1. Ni5Te8 (space group P-3m1, #164): PET-OMat-S (machine-learned potential) G_VRH 28.68 GPa, Hill-averaged Young's modulus 74.23 GPa, C11 116.2 GPa, C12 45.55 GPa, C13 40.72 GPa, C33 71.46 GPa
2. ordered Cd0.5Zn0.5S (space group P3m1, #156), (10-10) in-plane biaxial strain of -2.4%: PET-OMat-S (machine-learned potential) atomic volume 22.5 Å3/atom
3. ordered Mg0.375Zn0.625O (space group Pm, #6): WC calculated band gap 1.39 eV
4. Zr2TiSSe5 (space group Cm, #8), pressure: 1 GPa: r2SCAN calculated Eg (direct) 0.403 eV
5. Ti2HfMoC4 (space group C2/m, #12): WC+SOC density of states within about 0.2 eV of the Fermi energy 0.340 states/eV per atom
6. Li2SrNb2O7 (space group I4/mmm, #139), (001) in-plane biaxial strain of +1%: PBE εzz (z normal to the (001) plane) -1.281 %
7. WTe2 (tungsten(IV) telluride), two-dimensional crystal: revPBE density of states within about 0.2 eV of the Fermi energy 0.150 states/eV per atom
8. Co3Ni2Si10 (space group R-3m, #166), (11-20) in-plane biaxial strain of -3%: GFN1-xTB (tight binding) strain energy 16.88 meV/atom, average in-plane stress (σxx + σyy)/2 (tensile > 0) -6.809 GPa
9. AsGaSe2Te (space group R3m, #160): rev-vdW-DF2 density of states within about 0.2 eV of the Fermi energy 0.171 states/eV per atom
10. MgRu6As2P2 (space group Amm2), -1% biaxial strain in the (001) plane: PBE distance from magnesium to the furthest atom in its first coordination sphere 2.965 angstrom, εzz (z normal to the (001) plane) 0.989 %
11. Co3GeSnS2 (space group R-3m): LDA density of states within about 0.2 eV of the Fermi energy 0.660 states/eV per atom
12. Ba2NiMoSe6 (space group Fm-3m, #225), pressure: 3 GPa: PBEsol (remark: doubtful) magnetic moment per atom 0.13 μB per atom
13. Ti6FeTeS (space group P-6, #174): LDA (remark: doubtful: it includes the strain energy of another functional's geometry) enthalpy of formation -0.71 eV per atom
14. ordered AlTe0.25Se0.5S0.25 (space group P3m1, #156), in the Ga4TeSe2S lattice: PBE+D3(BJ) mean NN distance 2.479 angstrom, mean bond length between the Al site and its 4 nearest neighbours 2.502 angstrom
15. AgCu3Ni2Sn2 (space group Pmm2, #25), +1.5% uniaxial deformation along [100], cell otherwise fixed: PET-OMat-S (machine-learned potential) strain energy 1.697 meV/atom, uniaxial stress (tension positive) 2.343 GPa
16. BiVS4 (space group P-6m2), +0.8% uniaxial strain along [11-20]: PBE+D3(BJ) magnetic moment per atom 0.14 μB per atom
17. Sn2GeC (space group P-4m2): vdW-DF2 C13 29.39 GPa, C33 67.34 GPa, C44 34.82 GPa, Hill-averaged Poisson ratio 0.252, hardness (Vickers, empirical estimate) 3.986 GPa, vL (polycrystal) 3.926 km/s
18. Ga5AlAs6 (space group P31m): GFN1-xTB (tight binding) atomic volume 23.6 Å3/atom
19. YZn (space group Pm-3m, #221), in the LaZn lattice: PBE Hill-averaged Poisson ratio 0.196, vL (polycrystal) 3.700 km/s, polycrystalline transverse sound velocity 2.276 km/s, Debye temperature (elastic) 250.6 K; vs expt.: YZn (Pm-3m): Debye temperature 307 K (from the elastic constants, on a single crystal)
20. PbO (plumbous oxide) (space group Pmn21, #31), in the SnO lattice: GW (G₀W₀@LDA) calculated band gap 2.39 eV; vs expt.: unstrained PbO (phase not stated): band gap 2.8 eV
21. corundum-type Mg4Ta2O9 (space group P-3c1): r2SCAN (remark: doubtful) hole conductivity effective mass (directional harmonic mean) 1.317 mₑ
22. ordered GaTe0.25Se0.25S0.5 (space group P3m1, #156): optB88-vdW enthalpy of formation -0.61 eV per atom
23. Fe4CoPt2Ni (space group R3m, #160): r2SCAN (remark: doubtful: it includes the strain energy of another functional's geometry) enthalpy of formation -0.07 eV per atom
24. Cs2SeBr6 (cesium hexabromoselenate(IV)) (space group Fm-3m, #225), (001) in-plane biaxial strain of +1%, no out-of-plane cell relaxation: PBE calculated Eg (direct) 1.824 eV